HSE06 gives Pb₆SSe₂Te₃ in No. 5 a theoretical energy band gap of 1.0 eV.
PBE predicts that orthorhombic barium indium oxide (+1% uniaxial strain along [001]) has a lattice parameter a of 16.77 Å, a cell length b of 6.213 Å, a c-axis lattice parameter of 6.105 Å, a density of 6.100 g/cm^3, a nearest-neighbor distance averaged over all atoms of 2.241 Å and a shortest Ba nearest-neighbour distance of 2.670 Å. Experiment gives Ba2In2O5 (Ima2) a = 16.754, b = 6.105, c = 5.973 Å (diffraction, on the paper's own axes).
HSE06@PBE gives B2 caesium bromide a theoretical minimum vertical band gap of 5.762 eV. Experiment gives it a band gap of 7.3 eV (CsCl type, mostly low-temperature values).
MACE-MPA-0 (machine-learned potential) predicts that Cr₂HfN₄W in No. 156 has a V/N of 10 Å3/atom.
PBE predicts that Ge₅Pb in No. 12 (+1.5% uniaxial strain along [100]) has a V/N of 27 Å3/atom.
MS2 predicts that HfO₆SiZn₂ in No. 146 (remark: doubtful: it includes the strain energy of another functional's geometry) has a formation energy from the elements of -2.4 eV per atom.
r2SCAN+rVV10 gives 1T-vanadium(IV) sulfide (on the lattice of TiS2) a net magnetic moment μ of 0.3 μB per atom.
PBE predicts that NTeZr₂ in No. 25 (remark: doubtful) has a mean Fermi speed of 2.896 10⁵ m/s.
PET-OMAD-S (machine-learned potential) predicts that MoRu₆W in No. 187 (-2.25% uniaxial strain along [1-100]) has a V/N of 14 Å3/atom.
PBEsol gives InN₄ScY₂ in No. 160 a lowest Γ-point phonon frequency excluding acoustic modes (imaginary reported as negative) of 91.34 cm⁻¹, an orientationally averaged electronic relative permittivity εr,∞ of 10.04 and a long-wavelength refractive index n∞ averaged over polarisation directions of 3.168.
PBEsol gives NbRu₂Ta in No. 99 (at 4 GPa) a volume change of -1.543 %.
PBEsol predicts that Co₂Li₃O₆V in No. 12 (-3% uniaxial strain along [010]) has a longest V bond length in the first coordination shell of 1.982 Å and a strain averaged over the two transverse directions of 0.769 %.
PBEsol gives InN₂Sc in No. 156 (+2% biaxial strain in the (0001) plane, other dimensions held) an E_strained − E_unstrained of 11.82 meV atom⁻¹ and a ⟨σ∥⟩ (tension positive) of 6.367 GPa.
HSE06@PBE gives Ag₂Cl₆Sn in No. 225 (on the lattice of K2SnCl6) a theoretical minimum vertical band gap of 3.161 eV.
r2SCAN predicts that Cr₂O₇Ti₂ in No. 12 has a largest single-site spin moment (m_max) of 2.610 μ_B.
PBEsol gives CdO₆Sn₂Zn in No. 146 (at 10 GPa) a lattice parameter a of 5.350 Å, a c-axis lattice parameter of 13.89 Å, a density of 7.396 g/cm^3 and a nearest-neighbor distance averaged over all atoms of 2.030 Å.
PBE predicts that BaS₆SrZr₂ in No. 187 has a V/N of 25 Å3/atom.
LDA predicts that WO3 in P-421m (remark: doubtful) has an effective mass of electrons of 0.32 m0. In the lab, WO3 (P21/c) shows an electron mass of 0.9 m_e (298 K, approximate value).
PBEsol gives CoGe₄Ni₇Si₄ in No. 6 (-2% biaxial strain in the (010) plane) a theoretical energy band gap of 0.0 eV.
PET-OMat-S (machine-learned potential) predicts that BPt₃Y in No. 166 has a lowest Γ-point phonon frequency excluding acoustic modes (imaginary reported as negative) of -135.3 cm⁻¹.
HSE06 gives TiSn3S4Se4 in Cm (-3% uniaxial strain along [100]) a theoretical energy band gap of 0.6 eV.
PBE+D3(BJ) predicts that Ga₄S₃Se in No. 156 (-2.4% biaxial strain in the (0001) plane) has a theoretical minimum vertical band gap of 1.974 eV.
PBEsol gives Co₃Mn in No. 166 (-1.5% biaxial strain in the (0001) plane) a V/N of 11 Å3/atom.
PBEsol gives Ag₂C₂MgO₆ in No. 148 a formation energy from the elements of -1.4 eV per atom.